Q: What does r2SCAN+U give for BiCoRhO₆ (No. 149)?
A: The imaginary part of the dielectric constant due to interband transitions at 0.5 eV is 29, the imaginary part of the dielectric constant due to interband transitions at 0.75 eV is 30, the imaginary part of the dielectric constant due to interband transitions at 1 eV is 22, the imaginary part of the dielectric constant due to interband transitions at 1.25 eV is 10, the imaginary part of the dielectric constant due to interband transitions at 1.5 eV is 6.5 and the imaginary part of the dielectric constant due to interband transitions at 2 eV is 3.5.

Q: What does r²SCAN give for α-Ca(BH4)2 (Fddd)?
A: The magnitude of e²qQ/h at the B site is 0.239 MHz and the highest ν_NQR(B) is 0.132 MHz.

Task: estimate the r²SCAN result for thortveitite-type Mg₂As₂O₇.
Answer: atomic volume 12 Å³ per atom
As measured, it has a volume of 11.77 Å³/atom (diffraction).

Task: estimate the r²SCAN result for Ti₄MnRh₅ (No. 123).
Answer: average partial charge on titanium by Bader partitioning 1.48 e, average partial charge on manganese by Bader partitioning 0.74 e and average partial charge on rhodium by Bader partitioning -1.33 e